Calculated properties

Compound & Space group & Case & expt. & Theory & Remark & Result \\
\hline
Cu4GaGe & Imma & - & - & PBEsol & - & density of states within about 0.4 eV of the Fermi level 0.227 states/eV per atom; shear modulus (Hill average) 54.86 GPa; Young's modulus (Hill average) 145.1 GPa; Poisson's ratio (Hill average) 0.322 \\
tetragonal LaVO4 & I41/amd & Zn_V defect, site fraction 1/6 & undoped LaVO4 (monoclinic monazite, P21/c): band gap = 3.5 eV (powder) & HSE06 & - & theoretical widest gap near the Fermi level 2.898 eV; theoretical gap between filled and empty levels 1.126 eV; net spin moment of the cell 3 μB; largest spin moment on one atom 0.618 μB \\
InGa3Al2P6 & C2 & (100) surface, 5.9 Å film & - & PBEsol+D3(BJ) & doubtful: it includes the strain energy of another functional's geometry & surface energy 1.27 J/m² \\
La2Pd3AuSb4 & C222 & Si substituting for Sb (site 2 of 3), 1 in 12 & - & HSE06 & - & density of states within about 0.4 eV of the Fermi level 0.289 states/eV per atom \\
Co3NiO8 & R-3m & neutral Va_O defect (next to 2 Co and 1 Ni), 24-atom host supercell & - & HSE06 & - & density of states within about 0.4 eV of the Fermi level 0.013 states/eV per atom; net spin moment of the cell 6 μB; largest spin moment on one atom 1.084 μB \\
Nb2O5 & P-1 & Ru_Nb defect, site fraction 1/8 & - & PET-OMat-S (machine-learned potential) & - & substitution energy 6.55 eV \\
CaNiRuGe2 & I-4m2 & Cu_Ru defect, site fraction 1/5 & - & PBEsol & - & density of states within about 0.4 eV of the Fermi level 0.492 states/eV per atom \\
Sr2RhCuO6 & - & (100) thin film, about 10 Å thick, with sulfur in place of the outermost oxygen & - & HSE06 & doubtful & ionization potential 6.32 eV \\
CoMnO3 & R-3 & neutral Mn vacancy, 40-atom cell, from the pure elements & - & r2SCAN & - & defect formation energy 6.26 eV \\
Ca3Cu4 & R-3 & neutral N_i defect, 28-atom host supercell & - & MS-PBEl & - & density of states within about 0.4 eV of the Fermi level 0.429 states/eV per atom \\
rutile-type SiO2 & - & Pb_Si defect, site fraction 1/16 & - & optB86b-vdW & doubtful: it includes the strain energy of another functional's geometry & substitution energy 8.82 eV \\
YCoGe & P4/nmm & neutral Ge vacancy, 24-atom cell & - & PBEsol & - & density of states within about 0.4 eV of the Fermi level 0.843 states/eV per atom \\
Ta2WMoN4 & P3m1 & - & - & r2SCAN & - & density of states within about 0.4 eV of the Fermi level 0.285 states/eV per atom \\
SnB2O3F2 & P31m & nanosheet, thickness 1 layer & - & optB88-vdW & doubtful & ionization potential 10.44 eV \\
Ti4Co & I4/m & (100) surface, 7.0 Å film & - & r2SCAN & - & work function 3.63 eV \\
(010)-oriented CaPtAl surface & Pbcm & film thickness 7.5 Å & - & MACE-MPA-0 (machine-learned potential) & - & surface energy 1.18 J/m² \\
(010)-oriented SrBiO2Cl surface & P21/m & film thickness 4.2 Å & - & LDA & doubtful: it includes the strain energy of another functional's geometry & surface energy 0.55 J/m² \\
BaAu3Si & I4mm & neutral C_i defect, 25-atom supercell, elemental reference states & - & PBEsol & - & defect formation energy 4.23 eV \\
(11-20)-oriented MgCd4S5 surface & R3m & film thickness 6.2 Å & - & MACE-MPA-0 (machine-learned potential) & - & surface energy 0.42 J/m² \\
ScAl3N4 & P-43m & - & - & r2SCAN0 & - & theoretical band gap 5.53 eV \\
(100)-oriented TiW3N4 surface & Imm2 & film thickness 5.7 Å & - & PBEsol & - & surface energy 2.70 J/m² \\
Tl4In3GaC6 & Pm & - & - & PET-MAD-S 1.6 (machine-learned potential) & - & bulk modulus 82 GPa \\
RuAg6Ir2 & Immm & - & - & r2SCAN & - & density of states within about 0.4 eV of the Fermi level 0.819 states/eV per atom \\
In2Ga4P5Sb & Cm & neutral Va_Ga defect (site 4 of 4), 36-atom host supercell & - & HSE06 & doubtful: differences from other cells or methods may come from unequal k-meshes, smearings or other settings & theoretical widest gap near the Fermi level 1.000 eV; net spin moment of the cell 1 μB; largest spin moment on one atom 0.144 μB \\
BaSr3Pd & I4mm & - & - & r2SCAN & - & volume 47.9 Å³ per atom \\
RhIr2Te6 & C2/m & - & - & HISS & - & theoretical band gap 0.00 eV \\
Tl2WBr6 & I4/m & - & - & PET-OMAD-S (machine-learned potential) & - & volume 29.1 Å³ per atom \\
RhCoNiAl3 & P3m1 & - & - & PBEsol & - & density of states within about 0.4 eV of the Fermi level 0.550 states/eV per atom; spin polarisation near the Fermi level 1.42 %; largest spin moment on one atom 0.389 μB \\
(10-10)-oriented SrPdIn surface & P-62m & film thickness 6.5 Å & - & r2SCAN+D3(BJ)-ATM & - & work function 2.54 eV \\
ScAsS4 & I-4 & - & - & PBEsol & doubtful: it relaxed to a cell whose proportions differ from the given one's by over 8% & mean electron mass 1.95 electron masses \\
(100)-oriented Nb2Cu surface & P4/nmm & film thickness 8.1 Å & - & r2SCAN & - & density of states within about 0.2 eV of the Fermi level 0.734 states/eV per atom \\
MnCl4 & C2/c & - & - & r2SCAN+rVV10 & - & lattice constant a 11.27 Å; lattice constant b 6.900 Å; lattice constant c 5.836 Å \\